DFT results

Compound	Symmetry	Case	Theory	Remark	Result	measured
Mo4Cu3Pt	Fmm2, orthorhombic	-	LAK	doubtful: it includes the strain energy of another functional's geometry	energy of formation 0.13 eV/atom	-
In2Ge2Te7	Fd-3m, cubic	-	MACE-MPA-0 (machine-learned potential)	-	energy of formation 0.07 eV/atom	-
fluorite-type SiO2	-	-	BKS (force field)	-	volume 6.8 Å³/atom	SiO2 (P3221): volume 12.58 Å³/atom (298 K, diffraction)
CaPtAs2O8	C2/m, monoclinic	-	r²SCAN	without LO-TO splitting	top optical phonon 941 cm-1	-
In3Au6BiSb2	P1, triclinic	-	mBEEF	-	density of states within about 0.4 eV of the Fermi level 0.374 states/eV per atom	-
MgHgZnCdTe4	Cm, monoclinic	-	HSE06	-	highest zone-centre vibration of the computed cell 255.8 cm⁻¹; energy of mixing from MgHgZn2Te4 and MgHgCd2Te4 in the Cm structure 5.093 meV/atom	-
CaNi4O8	R-3m, rhombohedral	-	r²SCAN	without LO-TO splitting	top optical phonon 643 cm-1	-
alpha-Zn2V2O7	C2/c	+3% biaxial strain in the (001) plane	HSE06+BSE	-	binding energy of the lowest direct exciton 1.267 eV; energy of the lowest bright exciton 2.959 eV; refractive index at 589 nm with excitons 2.158	-
Co4Pd5	I4/mmm	-	PBEsol	-	density of states within about 0.2 eV of the Fermi level 0.752 states/eV per atom; spin polarisation near the Fermi level -63.96 %; shear modulus (Hill average) 86.43 GPa; Young's modulus (Hill average) 227.3 GPa; elastic constant C11 321.6 GPa; elastic constant C12 95.07 GPa	-
Hf3ZrCN3	Pmmm, orthorhombic	-	PBEsol	-	energy of formation -1.71 eV/atom	-
Cu2Al2Te3Se	C2, monoclinic	-	HSE06	-	energy of formation -0.58 eV/atom	-
Sr2Zn2In2Cd3Ga	C2	-	OFR2	-	calculated band gap 0.00 eV	-
LiPd2Au9	P-3m1, trigonal	-	PET-OMat-S (machine-learned potential)	without LO-TO splitting	top optical phonon 272 cm-1	-
C4S6	P21/c, monoclinic	-	SevenNet-0+D3(BJ) (machine-learned potential)	-	volume 17.7 Å³/atom	volume 19.62 Å³/atom (293 K, diffraction)
MgCoNi2C	P4/mmm, tetragonal	-	PET-OMat-S (machine-learned potential)	-	volume 10.9 Å³/atom	-
HgGeS	P3m1, trigonal	-2.4% biaxial strain in the (0001) plane	r²SCAN+rVV10	-	volume 24.3 Å³/atom	-
Rb2InSbTe4	P2/m	-	optB88-vdW	-	calculated band gap 0.26 eV	-
Be3Hg2ZnS6	P3m1, trigonal	-	LDA	doubtful: the gap is so narrow that the bands may be inverted	mean electron mass 0.17 m_e	-
InHfZn	I4mm, tetragonal	-	OFR2	-	energy of formation -0.11 eV/atom	-
Y4NbV3Si4	I-42m, tetragonal	-	AM05	-	density of states within about 0.4 eV of the Fermi level 0.922 states/eV per atom; largest spin moment on one atom 0.000 μB	-
Mg2Cd3S2Te3	Imm2, orthorhombic	-	PBEsol	-	volume 29.4 Å³/atom	-
TiSiO4	I-4m2	-	mTASK	doubtful	mean electron mass 3.69 m_e	-
K2H2Te	C2/c, monoclinic	-	r²SCAN	-	volume 27.5 Å³/atom	-
SnPtS2Te2	P2/m	-3.6% uniaxial strain along [100]	r²SCAN+rVV10+SOC	-	density of states within about 0.2 eV of the Fermi level 0.095 states/eV per atom; energy relative to the unstrained cell 2.203 meV/atom; uniaxial stress, positive in tension -0.712 GPa	-